Calculated properties

According to PET-MAD-S 1.6 (machine-learned potential), AlN (space group P63/mmc) (-0.75% uniaxial strain along [11-20]) has a strain energy of 0.777 meV atom⁻¹ and a uniaxial normal stress (compression negative) of -4.083 GPa.
According to DFT (r2SCAN), hcp Ag (space group P63/mmc) (-1.5% biaxial strain in the (11-20) plane) has a calculated bandgap energy of 0.0 eV. As measured, unstrained Ag (phase not stated) has a band gap of 0 eV (a metal, no gap).
At the GFN1-xTB (tight binding) level, Co4GeSi3 (space group R3, No. 146) (sheared by +0.75% between the [0001] and [11-20] axes) shows a strain energy of 0.170 meV atom⁻¹ and a shear stress component of 0.625 GPa.
At the PBE+D3(BJ) level, MgCdZnO3 (space group P3m1, No. 156) (remark: doubtful: it includes the strain energy of another functional's geometry) shows an enthalpy of formation of -1.7 eV per atom.
According to r2SCAN+rVV10, TiMo3Ru4 (space group Cmmm, No. 65) has a near-Fermi-level density of states (DOS, window half-width ≈ 0.2 eV) of 0.586 states/eV per atom.
According to DFT-PBEsol, Al2PAs (space group R3m, No. 160) (biaxial ε∥ = -2.4%, (0001) plane) has a strain perpendicular to the (0001) plane of 1.372 %.
At the DFT-PBE level, ZrSi5N8 (space group Pm, No. 6) (biaxial ε∥ = -1.5%, (010) plane) shows a strain energy of 7.699 meV atom⁻¹ and an avg. in-plane stress (+ = tension) of -6.940 GPa.
At the SevenNet-l3i5 (machine-learned potential) level, a sheet of HfVS4 (+1.6% uniaxial strain in its plane, at right angles to a shortest lattice vector, other dimensions held) shows a strain energy of 1.376 meV atom⁻¹ and a 2D uniaxial stress σ (positive in tension) of 0.806 N/m.
At the DFT-PBEsol level, monoclinic caustic soda (biaxial ε∥ = -2%, (001) plane) (remark: doubtful) shows a mh* (harmonic average over directions) of 1.279 m₀.
At the MACE-MPA-0 (machine-learned potential) level, ZnHfO3 (space group R3c) (remark: doubtful) shows a B0 of 187 GPa.
At the DFT (r2SCAN) level, 15R-zinc monosulfide shows a calculated minimum vertical band gap of 2.748 eV. In experiments on ZnS (zincblende, F-43m), the band gap is 3.85 eV (19 K, measured value quoted from literature).
According to DFT-PBE, MnFeNi6 (space group P4/mmm) has a magnetic moment of 1.3 μ_B/atom.
At the PET-MAD-S 1.6 (machine-learned potential) level, sillimanite (Al2SiO5) (+2% strain along the [001] axis, no transverse cell relaxation) shows a strain energy of 3.745 meV atom⁻¹ and a uniaxial normal stress (compression negative) of 5.724 GPa.
At the SCAN level, hcp elemental magnesium shows a near-Fermi-level density of states (DOS, window half-width ≈ 0.2 eV) of 0.393 states/eV per atom.
According to GW (G0W0@PBE), LaYAl2O6 (space group R32) (+2.4% biaxial strain in the (0001) plane) has a calculated minimum vertical band gap of 6.788 eV.
According to PBE+D3(BJ), WMoSe2Te2 (space group P3m1) (-1% biaxial strain in the (0001) plane) (remark: doubtful: the k-points may have missed a band edge, or a crossing of bands) has a conduction-band effective mass of 0.45 m₀.
At the DFT-PBEsol level, GdCoAgB2 (space group I-4m2, No. 119) (at 12 GPa) shows a calculated bandgap energy of 0.0 eV.
According to DFT (LDA), indium monophosphide (InP) has a mean atomic volume of 25 Å³ per atom. When InP (F-43m) is measured, the volume is 25.27 Å³/atom (diffraction).
According to DFT-PBEsol, Pt2Si (space group P63/mmc) (at 12 GPa) has a mean atomic volume of 14 Å³ per atom. In experiments on Pt2Si (I4/mmm) at ambient pressure, the volume is 15.49 Å³/atom (diffraction).
According to PET-MAD-S 1.6 (machine-learned potential), VTi3Si2Ge2 (space group Pmmm, No. 47) has a wavenumber of the lowest-lying optical phonon at the Brillouin zone centre (negative if imaginary) of -40.17 cm-1.
At the HSE03 level, PbSn3O4 (space group Cm, No. 8) shows a calculated bandgap energy of 1.9 eV.
At the vdW-DF2 level, C49 zirconium disilicide (biaxial ε∥ = +1%, (001) plane) shows a near-Fermi-level density of states (DOS, window half-width ≈ 0.2 eV) of 0.300 states/eV per atom, a strain energy of 2.234 meV atom⁻¹ and an avg. in-plane stress (+ = tension) of 1.921 GPa.
At the optB88-vdW level, boron monophosphide (BP) (space group P63/mmc, No. 194) shows a Voigt–Reuss–Hill shear modulus of 48.17 GPa, a VRH Young's modulus of 118.9 GPa, a C11 of 390.8 GPa, a C12 of 111.0 GPa, a C13 of -1.64 GPa and a C33 of 39.35 GPa. As measured, BP (F-43m) has a shear modulus of 136 GPa and a Young's modulus of 324 GPa.
According to DFT-PBE, Ge3Sn (space group P63mc) has a wavenumber of the lowest-lying optical phonon at the Brillouin zone centre (negative if imaginary) of 38.15 cm-1.
According to DFT (LDA), a sheet of HfZr2S6 (+1.5% uniaxial strain in its plane, at right angles to a shortest lattice vector) has an electron affinity (EA) of 5.5 eV.
At the DFT (r2SCAN) level, Cu3Ni (space group I4/mmm, No. 139) shows a near-Fermi-level density of states (DOS, window half-width ≈ 0.2 eV) of 0.432 states/eV per atom and a mean magnitude of the group velocity on the Fermi surface of 5.908 10⁵ m/s.
At the DFT-PBEsol level, LiLa2FeO6 (space group R-3) (-1.2% biaxial strain in the (0001) plane) shows a conduction-band effective mass of 1.05 m₀.
At the r2SCAN+rVV10 level, Ti2CS2 (space group I4/mmm, No. 139) (sheared by +3.38% between the [110] and [001] axes) shows a calculated bandgap energy of 0.0 eV.
At the r2SCAN0 level, AlBN2 (space group Amm2, No. 38) (at 2 GPa) shows a calculated minimum vertical band gap of 5.412 eV.
At the SevenNet-0 (machine-learned potential) level, Au3CuSn4 (space group C2/m, No. 12) ((001)-plane biaxial strain: +2%, cell clamped out of plane) shows a strain energy of 7.635 meV atom⁻¹ and an avg. in-plane stress (+ = tension) of 2.562 GPa.
According to DFT-PBE, HgSiNP (space group P3m1, No. 156) has an enthalpy of formation of 0.2 eV per atom.
According to PBE+U, CdMnO2 (space group C2/m) (-0.8% uniaxial strain along [100]) has a largest single-site spin moment (m_max) of 4.660 μ_B.